rutile GeO2 (P42/mnm), +1% biaxial strain in the (001) plane by PBE => computed energy band gap 1.54 eV; vs measured: unstrained GeO2 (rutile, P42/mnm): band gap = 4.68 eV
CdZnTe2 (P3m1) by HSE06@PBE => computed energy band gap 1.57 eV
Na4SrSe2F2 (P4/mmm), on the lattice of Na4SrTe2F2 by PBE+D3(BJ) => computed energy band gap 1.44 eV
BaPbZr2O6 (Amm2) by HSE06@PBE => computed energy band gap 5.10 eV
Cs2Pb2Cl3IBr2 (Pmm2) by PBEsol0 => computed energy band gap 2.97 eV
Ge4SSe2Te (Pm, monoclinic), (001) plane strained biaxially by +1%, remaining dimensions unchanged by rev-vdW-DF2 => computed energy band gap 0.69 eV
WO3 (P4/nmm, tetragonal) by GW (G0W0 from PBE) => computed energy band gap 1.12 eV; vs measured: WO3 (monoclinic, P21/c): band gap = 2.8 eV
ScAlNb2O8 (Cm), on the lattice of LuAlNb2O8 by r2SCAN => computed energy band gap 3.80 eV
TiSiC2 (P3m1), +2% biaxial strain in the (0001) plane, other dimensions held by r2SCAN => computed energy band gap 1.46 eV
B2 AlPd (Pm-3m, cubic) by PBE+SOC => computed energy band gap 0.00 eV
anti-K2NiF4-type Ca4Sb2O by PBE+D3+SOC => computed energy band gap 0.81 eV
ScBN2 (R-3m, rhombohedral) by PBEsol => computed energy band gap 0.00 eV
CuAgBr2 (R3m), -3% uniaxial strain along [0001], other dimensions held by GFN1-xTB (tight binding) => computed energy band gap 2.21 eV
NiAs-type SnCu (P6_3/mmc, hexagonal) by rVV10 => computed energy band gap 0.00 eV
LiFeNbO4 (Imma, orthorhombic), shear strain of +3% between the [100] and [010] directions by PBE => computed energy band gap 0.00 eV
matlockite-type BaFCl (P4/nmm, tetragonal), P = 3 GPa by PBE => computed energy band gap 5.36 eV
Ga3PAs2 (P3m1, trigonal) by RPBE => computed energy band gap 0.40 eV
InGa2AlO6 (Cm, monoclinic) by HSE06@PBE => computed energy band gap 3.27 eV
PdNiGeSi (P4mm, tetragonal) by RPBE => computed energy band gap 0.00 eV
cubic ZnTe, (001) plane strained biaxially by +3.6%, remaining dimensions unchanged by HSE06 => computed energy band gap 1.29 eV; vs measured: unstrained ZnTe (cubic, F-43m): band gap = 2.26 eV (300 K)
NbAs (I4_1md, tetragonal), under biaxial strain of -1.5% in the (100) plane by r2SCAN => computed energy band gap 0.00 eV; vs measured: unstrained NbAs (I41md): band gap = 0 eV (a metal, no gap)
MgFe3Se4 (P-4m2, tetragonal), ferromagnetic (110) planes stacked antiferromagnetically by LDA => computed energy band gap 0.00 eV
wurtzite InAs by HSE03 => computed energy band gap 0.27 eV; vs measured: InAs (wurtzite, P63mc): band gap = 0.48 eV (nanostructure, 10 K, polarized photocurrent spectroscopy)
B3P2As (I-4m2, tetragonal), under uniaxial strain of -0.5% in the [100] direction by r2SCAN => computed energy band gap 1.25 eV
MoSeTe, sheet, -1.2% biaxial strain in its plane by PBEsol => computed energy band gap 1.35 eV
Cs2Tl2Br3F3 (R3m, rhombohedral) by LDA => computed energy band gap 1.87 eV
Ga6N3P2As (P3m1, trigonal), (0001) plane strained biaxially by +2.4%, remaining dimensions unchanged by LDA => computed energy band gap 0.00 eV
CdZnSeTe (P3m1, trigonal), under biaxial strain of +1.5% in the (10-10) plane by HSE06 => computed energy band gap 1.39 eV
CaMg2Sb2 (P-3m1, trigonal), under uniaxial strain of -1.2% in the [1-100] direction by PBE0@PBE => computed energy band gap 1.99 eV
C, nanosheet, biaxial in-plane strain ε = -1.5% by GFN1-xTB (tight binding) => computed energy band gap 0.00 eV
RbO4Cl (F-43m) by GW (G0W0 from PBEsol) => computed energy band gap 8.54 eV
Si2GeO6 (C222), at 5 GPa by GLLB-SC => computed energy band gap 8.45 eV